DFT results

* trigonal Hf3VP4 (P3m1, no. 156): DFT-PBEsol D(E) averaged from about 0.2 eV below to about 0.2 eV above EF 0.569 states/eV per atom, spin polarisation near the Fermi level 15.48 %, GH 86.87 GPa, polycrystalline Young's modulus (Hill) 219.5 GPa, elastic stiffness c11 222.7 GPa, elastic stiffness c12 109.3 GPa
* tetragonal Ti3Pt2Ga (P4/mmm, no. 123): DFT-r2SCAN (remark: without LO-TO splitting) highest-frequency Γ mode without LO–TO splitting 296 cm^-1
* SrAuSi2P3 (P21/m): SevenNet-0 (machine-learned potential) K0 36 GPa
* tetragonal Li2Mg2SbP (P4mm, no. 99): DFT-PBEsol softest optical mode frequency at q = 0 (negative if unstable) -101.6 cm^-1
* AlB2-type MnB2, uniaxial [1-100] strain of +1.5%, laterally clamped: DFT-r2SCAN nearest-neighbor distance averaged over all atoms 1.930 Å, minimum distance from B to its nearest neighbors 1.743 Å, longest B–neighbour distance in the first coordination sphere 1.758 Å
* orthorhombic TaPt2 (Immm, no. 71): DFT (LDA) D(E) averaged from about 0.2 eV below to about 0.2 eV above EF 0.493 states/eV per atom, average band velocity magnitude at EF 6.430 10⁵ m/s
* orthorhombic NaH2N (Pmmn, no. 59): DFT-HSE06 calculated bandgap 3.48 eV
* rhombohedral Mg4ZnO5 (R-3m, no. 166), (0001) in-plane biaxial strain of -1.6%: DFT-r2SCAN lattice strain perpendicular to the (0001) planes 0.701 %
* BN (Fmm2), +2.25% shear strain between [001] and [100]: GFN1-xTB (tight binding) (remark: without LO-TO splitting) highest-frequency Γ mode without LO–TO splitting 1268 cm^-1 [experiment: unstrained BN (hexagonal, AA' stacking, P63/mmc): highest zone-centre phonon = 1366 cm⁻¹ (Raman spectroscopy)]
* cubic Pd7Ga (Fm-3m, no. 225): MACE-MPA-0 (machine-learned potential) softest optical mode frequency at q = 0 (negative if unstable) 30.73 cm^-1
* hexagonal ScNi3B2 (P6/mmm, no. 191): DFT-HSE06 D(E) averaged from about 0.4 eV below to about 0.4 eV above EF 0.429 states/eV per atom, Γ-point frequency of the computational cell's topmost phonon branch 673.7 cm^-1
* MgCu2ZrTe4 (I-42m): DFT-HSE06 (remark: doubtful) harmonic mean of the directional hole effective masses 0.938 m₀
* tetragonal VPt (P4/mmm, no. 123): PBEsol+D3(BJ)-ATM volume per atom 13.5 A^3/atom [experiment: volume = 14.08 Å³/atom (diffraction)]
* chalcopyrite CuBSe2, uniaxial [001] strain of -1.5%: DFT-PBEsol total energy per atom referenced to zero strain 1.011 meV/atom, σ_uniaxial (tensile > 0) -1.261 GPa
* BaAg2TiF8 (P2/m), +1.5% biaxial strain in the (100) plane, other dimensions held: DFT-r2SCAN nearest-neighbor distance averaged over all atoms 2.111 Å
* monoclinic Ba4PdPt3Te4 (C2, no. 5): HISS volume per atom 29.0 A^3/atom